DFT results

Formula  Space group  lab value  Functional  Calculated band gap [eV]
BaZrSe3  Pnma  -  DD-RSH-CAM with spin-orbit coupling  1.27
triclinic Cs₂Pb₅B₄Se₁₂  P1  -  r2SCAN+rVV10  1.49
NaLiHgO2  Cccm  -  HSE06 hybrid DFT  4.00
monoclinic chromium rhodium oxide (CrRh₃O₆)  P2₁/c  -  HSE06 hybrid DFT  2.46
hexagonal AlN (aluminium nitride)  P6₃/mmc  AlN (P63mc): band gap 6.0 eV (direct)  HSE06 hybrid DFT  6.30
tetragonal lithium iron fluoride (Li₂FeF₄)  I4/m  -  r2SCAN+U  3.87
Mg6Sb3As  P3m1  -  HSE06+D3  0.78
tetragonal tungsten technetium oxide (WTcO₄)  I4₁md  -  HSE06 hybrid DFT  0.00
monoclinic magnesium titanium oxide (MgTi₃O₄)  C2/m  -  r2SCAN+U  0.00
cubic LiH (lithium hydride)  F4̄3m  -  HSE06 hybrid DFT  5.25
monoclinic Y₆O₈(O₂)  C2/m  -  r2SCAN meta-GGA  4.65
rhombohedral CuBS₂  R3m  CuBS2 (I-42d): optical gap 3.61 eV (at an unstated temperature, by diffuse reflectance, on a powder)  HSE06 hybrid DFT  0.00